Simulation summary

compound & space group & case & experimental value & functional & remark & result \\
\hline
wurtzite CuI & P63mc & +1% uniaxial strain along [0001] & unstrained CuI (F-43m): band gap 3.12 eV & GGA-PBEsol & - & calculated band gap 1.0 eV \\
AlO4Ta & Cmc2_1, #36 & - & - & LDA & doubtful & mean electron effective mass 2.03 electron masses \\
Sn2OF2 & C2/m & +0.5% biaxial strain in the (001) plane & - & LDA & - & energy relative to the unstrained cell 0.049 meV/atom; mean in-plane stress, positive in tension 0.253 GPa \\
Mg2GeSiN4 & I-4 & - & - & GGA-PBEsol & - & calculated smallest direct gap 3.501 eV \\
H4Li2Pd & I4/mmm, #139 & +3% isotropic strain within the (001) plane & - & GGA-PBE & - & static dielectric constant 11 \\
ordered Hf0.5Zr0.5S2 & - & free-standing 2D crystal & - & GGA-PBEsol & - & formation energy -1.6 eV per atom \\
Al2NP & Pmc2_1, #26 & - & - & PBEsol0 & - & calculated smallest direct gap 2.172 eV \\
SbSe10Ta3 & P4mm, #99 & - & - & MACE-MPA-0 (machine-learned potential) & without LO-TO splitting & highest zone-center phonon frequency 276 cm⁻¹ \\
Al2BGaP4 & Pm, #6 & -1% isotropic strain within the (001) plane & - & GFN1-xTB (tight binding) & - & energy relative to the unstrained cell 1.529 meV/atom; mean in-plane stress, positive in tension -1.294 GPa \\
In2GaAlO6 & R3 & - & - & PBE+D4 & - & mean electron effective mass 0.22 electron masses \\
α-SnO & P4/nmm & - & - & LDA & without LO-TO splitting & highest zone-center phonon frequency 473 cm⁻¹ \\
O6Si2Zr & C2, #5 & under uniaxial strain of -1% in the [100] direction & - & RPBE & - & volume 16 Å³ per atom \\
HgMg3S2Se2 & Pmm2, #25 & - & - & GGA-PBEsol & - & formation energy -1.0 eV per atom \\
GeC2O6 & C2 & - & - & GGA-PBE & - & mean distance from the C site to its 4 nearest neighbours 1.406 Å \\
cubic PbTiO3 & Pm-3m & started as Pm-3m & PbTiO3 (tetragonal, P4mm): formation enthalpy -1145.2 kJ/mol (298 K) & GGA-PBE & - & formation energy -2.3 eV per atom \\
InLiO & P4/mmm, #123 & - & - & LDA & - & density of states within about 0.4 eV of the Fermi level 0.166 states/eV per atom \\
CdCl2-type I2Ni & - & - & - & rev-vdW-DF2 & not the ground state & volume 29 Å³ per atom \\
β-NaS & P63/mmc & at 4 GPa & - & GGA-PBE & - & static dielectric constant 7 \\
ZrTi3N4 & Cmmm & - & - & GGA-PBE & - & lattice constant a 6.139 Å; lattice constant b 8.691 Å; lattice constant c 3.076 Å; density 5.885 g/cm³; mean distance to the nearest neighbour 2.147 Å \\
In4SbBi3 & Pmma & +2.25% shear strain between [100] and [001] & - & GGA-PBE & doubtful & energy relative to the unstrained cell 0.757 meV/atom \\
CuIn2O6Sn & P-6m2, #187 & under 20 GPa pressure & - & r²SCAN & doubtful: the average over energy may be far from the value at the Fermi level itself, and can even change the other way & density of states within about 0.2 eV of the Fermi level 0.117 states/eV per atom; spin polarisation near the Fermi level -28.35 % \\
CdO4Sn2Zn & Imm2, #44 & under 6 GPa pressure & - & r²SCAN+D3(BJ) & - & hole mass (harmonic mean over directions) 0.356 m_e \\
Ca2Cr2O7Sr & Cmcm, #63 & - & - & PBE+U & - & lattice constant a 19.20 Å; lattice constant b 5.521 Å; lattice constant c 5.433 Å \\
cubic perovskite PbSnO3 & Pm-3m & - & - & LAK & - & shear modulus (Hill average) 92.01 GPa; Young's modulus (Hill average) 233.3 GPa; elastic constant C11 291.9 GPa; elastic constant C12 105.4 GPa; elastic constant C44 91.18 GPa \\
Ni2TiW & P4/mmm, #123 & - & - & PET-OMat-S (machine-learned potential) & - & lowest optical phonon at the zone centre (negative if imaginary) 130.5 cm⁻¹ \\
CaMoO6Ti & P312, #149 & under uniaxial strain of -1% in the [0001] direction & - & r²SCAN & - & mean transverse strain 0.163 % \\
2H-AlCuO2 & P6_3/mmc, #194 & - & AlCuO2 (R-3m): electronic permittivity 5.1 (single crystal, in the basal plane, fit to refractive-index dispersion from interference fringes) & GGA-PBEsol & - & lowest optical phonon at the zone centre (negative if imaginary) 72.19 cm⁻¹; mean electronic relative permittivity 5.652 \\
HfS3SeW & P3m1, #156 & - & - & rev-vdW-DF2 & - & volume 21 Å³ per atom \\
AlBi2FeO6 & P4/mmm, #123 & under 3 GPa pressure & - & GGA-PBE & - & density of states within about 0.2 eV of the Fermi level 0.314 states/eV per atom; spin polarisation near the Fermi level -57.72 % \\
orthorhombic BaO3Ti & - & - & - & GGA-PBE & - & lowest optical phonon at the zone centre (negative if imaginary) -48.87 cm⁻¹ \\
ordered Hg0.5Cd0.5Se & P6_3mc, #186 & - & - & SevenNet-l3i5+D3(BJ) (machine-learned potential) & - & elastic constant C44 9.31 GPa; Poisson's ratio (Hill average) 0.394; longitudinal speed of sound in a polycrystal 3.071 km/s; transverse speed of sound in a polycrystal 1.286 km/s; elastic Debye temperature 140.6 K \\
LiCuBi2S6 & R3 & -1.2% biaxial strain in the (0001) plane & - & GGA-PBEsol & - & strain normal to the (0001) plane 1.483 % \\